Simulation summary

| compound | symmetry | system | functional | remark | result | experimental value |
|---|---|---|---|---|---|---|
| PbGeO₃ | #8 | - | LDA | - | volume per atom 14.3 Å3/atom | PbGeO3 (R-3): volume = 17.08 Å³/atom (293 K, diffraction) |
| W2S3Te | Pmc21 | -1.2% uniaxial strain along [100] | r²SCAN+rVV10 | doubtful | m_e* 0.60 mₑ | - |
| Mg4SSeTe2 | Pm | - | PBE | - | volume per atom 29.4 Å3/atom | - |
| α-Si₃N₄ | - | sheared by +3.6% between the [0001] and [1-100] axes | PBEsol | doubtful | harmonic mean of the directional hole effective masses 1.387 mₑ | - |
| CdZn₃SeTe₃ | #156 | under 1.5 GPa pressure | PBE | - | volume per atom 29.0 Å3/atom | - |
| SnNbH₄ | #166 | - | PBEsol | - | calculated E_gap 0.00 eV | - |
| TaNbMo₂ | #10 | - | PBEsol | - | lowest zone-center optical phonon frequency (negative if imaginary) 148.8 1/cm | - |
| Ge₃Si | #156 | ε_biax = -4.5% in the (0001) plane, all other strains zero | SevenNet-0 (machine-learned potential) | - | elastic strain energy 45.08 meV atom⁻¹; mean in-plane stress (negative in compression) -8.120 GPa | - |